Calculated properties

HSE06@PBE run on cubic perovskite barium zirconium oxide, -2% biaxial strain parallel to (111) finished: theoretical minimum vertical band gap = 5.111 eV; vs experiment: unstrained BaZrO3 (cubic perovskite, Pm-3m): smallest direct gap 4.86 eV (UV-visible transmittance)
PBEsol run on Pt5PdGe2Si (space group Amm2) finished: theoretical band-gap energy = 0.0 eV
vdW-DF2 run on GaInO3 (space group R-3) finished: theoretical band-gap energy = 1.4 eV; vs experiment: GaInO3 (β-Ga2O3 type, C2/m): band gap 3.3 eV (approximate)
PET-MAD-S 1.6 (machine-learned potential) run on ScB7P8 (space group P-6m2) (remark: doubtful: it includes the strain energy of another functional's geometry) finished: E_f = 0.2 eV/atom
PBE+U run on CuFeMnO4 (space group Cmcm) finished: lattice constant a = 5.649 Å, unit-cell parameter b = 8.824 Å, lattice parameter c = 6.229 Å
PET-OMAD-S (machine-learned potential) run on ordered AlP0.875As0.125 (space group Cm), +1% biaxial strain parallel to (010) finished: volume = 22 Å³ per atom
PET-OMAD-S (machine-learned potential) run on Au5Sb (space group R32) finished: min. optical phonon freq. at Γ (imag. as negative) = -28.35 cm-1
SCAN run on tetragonal moly disilicide finished: density of electronic states g(E) within roughly 0.2 eV on either side of the Fermi level = 0.063 states/eV per atom, energy difference ΔE with respect to the P6222 phase = -36.82 meV per atom
PBEsol run on Co2PtSi6 (space group Immm) finished: density = 6.562 g/cm³, average distance from each atom to its closest neighbor = 2.324 Å, lattice constant a = 3.813 Å, unit-cell parameter b = 5.593 Å, lattice parameter c = 11.43 Å, ⟨d_NN⟩ (Pt site, 8-fold coordination) = 2.472 Å
PBE run on zinc blende gallium monophosphide (space group F-43m) (remark: without LO-TO splitting) finished: highest optical phonon frequency at Γ = 344 cm-1; vs experiment: highest zone-centre phonon 364.2 cm⁻¹ (far-infrared ellipsometry)
PET-OMat-S (machine-learned potential) run on CoRu5Si2Ge (space group Amm2) finished: shear modulus (VRH average) = 87.85 GPa, polycrystalline Young's modulus (Hill) = 233.9 GPa
PW91 run on willemite-II trisilicon tetranitride (space group I-43d) finished: volume = 10 Å³ per atom; vs experiment: Si3N4 (P63/m): volume 10.40 Å³/atom (295 K, diffraction)